2H-gallium arsenide; DFT-LDA; shear modulus (Hill average) 44.33 GPa; Young's modulus (Hill average) 110.7 GPa [expt.: GaAs (F-43m): shear modulus = 47 GPa (polycrystal, 298 K); GaAs (zincblende, F-43m): Young's modulus = 120 GPa]
rock-salt aluminum nitride; AM05; volume 8.3 Å³/atom [expt.: AlN (P63mc): volume = 10.43 Å³/atom (diffraction)]
HfCdZnGeO6 [R3], +2.25% equibiaxial strain in (0001), other strain components zero; DFT (PBEsol); calculated smallest direct gap 1.958 eV
HfSiC2 [P3m1], P3m1 ordered phase, 25% dissimilar pairs; DFT (PBE); lattice constant a 3.319 Å; lattice constant c 11.12 Å; density 7.219 g/cm³; mean distance to the nearest neighbour 1.992 Å
Zn2MgO3 [P3m1], +3% equibiaxial strain in (0001), other strain components zero; DFT (PBE); electron effective mass 0.20 m_e
NaGa4 [I4/mmm], -1.2% biaxial strain in the (001) plane; r2SCAN meta-GGA; density of states within about 0.2 eV of the Fermi level 0.176 states/eV per atom; energy relative to the unstrained cell 2.245 meV/atom; mean in-plane stress, positive in tension -1.431 GPa
monoclinic Nb6C5 [C2/m], (010) in-plane biaxial strain of +1.5%; optB88-vdW; density of states within about 0.4 eV of the Fermi level 0.348 states/eV per atom
bcc Fe [Im-3m]; optB88-vdW; elastic Debye temperature 483.6 K [expt.: Debye temperature = 457 K (single crystal, calorimetric, heat capacity Debye fit)]
TaNbC [P-3m1], +1.5% biaxial strain in the (11-20) plane; PET-OMat-S (machine-learned potential); lowest optical phonon at the zone centre (negative if imaginary) 52.44 cm⁻¹
CdLi2SiSe4 [I-4]; DFT (PBEsol); formation energy -0.80 eV/atom
GdCo6Si6 [P6/mmm]; PBE+U; magnetic moment 0.55 μB/atom
NbBGe2 [R3m]; WC; density of states within about 0.2 eV of the Fermi level 0.325 states/eV per atom; mean Fermi velocity 6.601 10⁵ m/s
SrAl6ZrO12 [C2], -1% biaxial strain in the (100) plane; DFT (PBE); longest distance from Sr to its first shell of neighbours 2.390 Å; strain normal to the (100) plane 0.494 %
Mg4SSeTe2 [P-42m]; HSE06 hybrid DFT; calculated band gap 2.63 eV
GaIn6Sb7 [R3m]; revPBE (remark: doubtful); density of states within about 0.4 eV of the Fermi level 0.041 states/eV per atom
Nb5Te4 [I4/m]; r2SCAN meta-GGA; density 8.127 g/cm³; mean distance to the nearest neighbour 2.806 Å; lattice constant a 10.37 Å; lattice constant c 3.704 Å; mean distance from the Te site to its 6 nearest neighbours 2.855 Å [expt.: a = 10.231, c = 3.719 Å (diffraction)]
GaBP2 [P-4m2]; HSEsol; calculated smallest direct gap 1.434 eV
CrMoSb4 [P2], same cell size and shape as MoCrBi4; DFT (PBEsol); density of states within about 0.4 eV of the Fermi level 0.756 states/eV per atom; largest spin moment on one atom 3.097 μB
CaGa2 [Fd-3m]; PET-OMat-S (machine-learned potential); volume 21.3 Å³/atom
CuAg2Co [P2/m], (010) in-plane biaxial strain of -0.8%; DFT (PBEsol); lattice constant a 4.643 Å; lattice constant b 2.681 Å; lattice constant c 4.730 Å; density 10.16 g/cm³; mean distance to the nearest neighbour 2.681 Å; shortest distance from Co to its first shell of neighbours 2.681 Å
Ti5TlSe8 [C2/m], pressurized to 2 GPa; PET-MAD-S 1.6 (machine-learned potential); volume 20.9 Å³/atom [expt.: Ti5TlSe8 (C2/m) at ambient pressure: volume = 21.22 Å³/atom (diffraction)]
MoRe3O12 [I4mm], pressurized to 6 GPa; r2SCAN+rVV10 (remark: doubtful); density of states within about 0.4 eV of the Fermi level 0.181 states/eV per atom
TiSiC2 [P63mc]; DFT (PBE) (remark: doubtful); hole mass (harmonic mean over directions) 0.598 m_e
indium monosulfide (InS) [P63/mmc], pressurized to 2 GPa; LDA+SOC; calculated smallest direct gap 0.634 eV [expt.: InS (β, orthorhombic) at ambient pressure: smallest direct gap = 2.58 eV]
defect chalcopyrite cadmium indium telluride, uniaxially strained by +0.8% along [001]; DFT (PBE); volume 37.4 Å³/atom [expt.: unstrained CdIn2Te4 (I-4): volume = 34.10 Å³/atom (diffraction)]
GeHfO4 [P-3m1], P3m1 order with 38% unlike pairs; DFT (PBEsol) (remark: doubtful); hole mass (harmonic mean over directions) 1.526 m_e
KO3Br [R3m], -1% biaxial strain in the (0001) plane; DFT (PBE); strain normal to the (0001) plane 1.100 %
BiNb [I41md], (001) in-plane biaxial strain of +1.6%; DFT-LDA (remark: without LO-TO splitting); highest zone-center phonon 206 cm-1
Fe6CoPt [P4/mmm], +1.6% biaxial strain in the (100) plane; DFT (PBEsol); density of states within about 0.2 eV of the Fermi level 0.643 states/eV per atom; spin polarisation near the Fermi level -41.87 %; largest spin moment on one atom 2.720 μB; energy relative to the unstrained cell 6.812 meV/atom; mean in-plane stress, positive in tension 5.739 GPa
ruthenium disulfide (RuS2) [P63/mmc]; r2SCAN meta-GGA (remark: doubtful: it includes the strain energy of another functional's geometry); energy relative to the pyrite structure 479.0 meV/atom
Al2CS [P3m1]; DFT (PBEsol); lattice constant a 3.435 Å; lattice constant c 6.026 Å; density 2.644 g/cm³; mean distance to the nearest neighbour 2.036 Å; shortest distance from Al to its first shell of neighbours 1.909 Å; longest distance from Al to its first shell of neighbours 2.014 Å
zirconium silicate (ZrSiO4) [P2]; r2SCAN meta-GGA; mean distance from the Zr site to its 4 nearest neighbours 1.982 Å